DFT results

compound	symmetry	system	theory	remark	result	measured
inverse spinel MgFe2O4	Imma, orthorhombic	-	B3LYP	of the electrons alone, at long wavelengths	RI 2.25; birefringence Δn 0.0882	MgFe2O4 (spinel, Fd-3m): refractive index = 2.35 (at 589 nm)
LiEuPSe4	Ama2, orthorhombic	-	BLYP	it relaxed far from the starting structure	V/N 31.5 Å³/atom	-
3R-LaCuO2	-	-	HSE06+D3	without LO-TO splitting	top zone-centre optical mode 663 1/cm	highest zone-centre phonon = 652 cm⁻¹ (3-layer polytype, powder, Raman)
BiCdO2Cl	P2_1/m, monoclinic	on the r2SCAN+rVV10 structure	PBE0	-	theoretical bandgap 4.88 eV	-
K2AgVS4	Fddd, orthorhombic	-	LAK	-	theoretical direct gap Eg^dir 1.75 eV	-
C15 GdFe2	Fd-3m	-	DFT (PBE)	-	ΔEf -0.07 eV per atom	formation enthalpy = -35 kJ/mol, or -0.12 eV per atom (at 298 K, by solution calorimetry)
GdSi	Pnma	-	vdW-DF2	-	ΔEf -0.59 eV per atom	-
inverse spinel MgIn2S4	Imma, orthorhombic	on the r2SCAN structure	QSGW with the vertex	-	theoretical bandgap 2.41 eV	-
akimotoite (MgSiO3)	R-3	-	LAK	-	bulk modulus B 214 GPa	bulk modulus = 212 GPa (ilmenite, adiabatic)
ErPO4	I41/amd	-	BLYP	without LO-TO splitting	top zone-centre optical mode 993 1/cm	highest zone-centre phonon = 1060 cm⁻¹ (single crystal, 295 K, polarised Raman scattering)
C15 HfCo2	Fd-3m	-	LAK	-	magnetization M 0.74 μ_B/atom	-
ZrTe3O8	Ia-3, cubic	-	PBE+D3	-	lattice constant a 11.271 Å	a = 11.308 Å (293 K, diffraction)
Gd(NO3)(OH)2	P2_1, monoclinic	-	DFT (PBEsol)	-	lattice constant a 6.310 Å; lattice constant b 3.698 Å; unit-cell parameter c 7.672 Å; lattice parameter β 96.05 degrees	-
GdAg2	I4/mmm	-	optB86b-vdW	in its own antiferromagnetic order	magnetization M 0.00 μ_B/atom	-
BaV6O11	P6_3/mmc, hexagonal	-	PBE+U	-	m_spin(V) 1.52 μ_B	-
WAl4	Cm, monoclinic	on the r2SCAN structure	RPA	-	ΔEf -0.18 eV per atom	-
A-La2O3	-	-	DFT-LDA	-	bulk modulus B 132 GPa	bulk modulus = 113 GPa (powder, high-pressure equation of state)
PrNi5	P6/mmm, hexagonal	-	OFR2	-	ΔEf -0.26 eV per atom	formation enthalpy = -161 kJ/mol, or -0.278 eV/atom (298 K, uses interpolated dissolution enthalpy for Pr, aluminium solution calorimetry)
Ba3Er2P4S16	Pbcn	-	SCAN	-	V/N 24.9 Å³/atom	volume = 24.56 Å³/atom (293 K, diffraction)
monoclinic NaNiO2	-	-	DFT-LDA	-	shear modulus of a randomly oriented polycrystal 75.1 GPa; isotropic Young's modulus 191 GPa; isotropic Poisson's ratio 0.272; C11 204 GPa; C12 108 GPa; C13 77.1 GPa	-
Si-I	-	-	revTPSS	-	theoretical direct gap Eg^dir 2.67 eV	smallest direct gap = 3.4 eV (300 K)
delta-VN	-	-	HSE06 hybrid DFT	in its own antiferromagnetic order	magnetization M 0.00 μ_B/atom	-
zinc-blende GaSb	-	-	optB88-vdW	-	lattice constant a 6.203 Å	a = 6.095 Å (zincblende, 77 K)
hexagonal Laves phase HfAl2	-	-	BEEF-vdW	-	lattice constant a 5.247 Å; unit-cell parameter c 8.688 Å	a = 5.23, c = 8.651 Å (Zn2Mg type)